Computed values

Calculations on the (11-20) face of AgLaF4 in R-3m (4.1 Å thick film) with DFT (PBEsol) yield a surface energy per unit area of 0.34 J m⁻². In the lab, bulk KI (rocksalt, Fm-3m) shows a band gap of 6.2 eV. Calculations on the (001) face of KI in Fm-3m (18.0 Å thick film) with PW91 yield a calculated minimum direct band gap of 3.904 eV. Calculations on the (001) face of CrB-type NiB (8.9 Å thick film) with DFT (PBEsol) yield an electronic density of states near the Fermi level (within about 0.2 eV) of 0.320 states/eV per atom. Calculations on the (11-20) surface of Al2PAs in R3m (6.0 Å film) with PET-OMAD-S+D3(BJ) (machine-learned potential) yield a surface energy per unit area of 1.19 J m⁻². With DFT (PBE), we obtain for neutral interstitial nickel in Ni2CoTeO6 in R3 (supercell size: 40 atoms) (remark: doubtful) a max. displacement of host atoms of 0.371 Å. With PET-MAD-S 1.6 (machine-learned potential), we obtain for VTi2C2N in I4mm an E_form of -1.21 eV per atom. Experiment gives bulk AlSb (F-43m) a smallest direct gap of 2.21 eV (298 K). With SCAN, we obtain for the (110) face of AlSb in F-43m (8.8 Å thick film) a calculated minimum direct band gap of 1.498 eV. Calculations on a neutral aluminum-on-indium antisite defect in InAlGaScO6 in R3 (supercell size: 40 atoms, reference: pure elements) with DFT (r2SCAN) yield an energy of formation of -3.15 eV. Calculations on GeSi2C2Sn in P3m1 with DFT (PBEsol) (remark: doubtful) yield an electronic density of states near the Fermi level (within about 0.4 eV) of 0.124 states/eV per atom. With MACE-MPA-0+D3(BJ) (machine-learned potential), we obtain for BiSbSe2Te in C2/m a polycrystalline shear modulus in the Voigt-Reuss-Hill approximation of 15.86 GPa, an aggregate Young's modulus Y (VRH) of 41.39 GPa and a VRH Poisson's ratio of 0.305. Calculations on the (11-20) face of W2CO in P3m1 (7.3 Å thick film) with PET-OMAD-S (machine-learned potential) yield a surface energy per unit area of 0.94 J m⁻². With DFT (PBEsol), we obtain for Ag3Ca3As2P in P-6 an incompressibility of 73 GPa.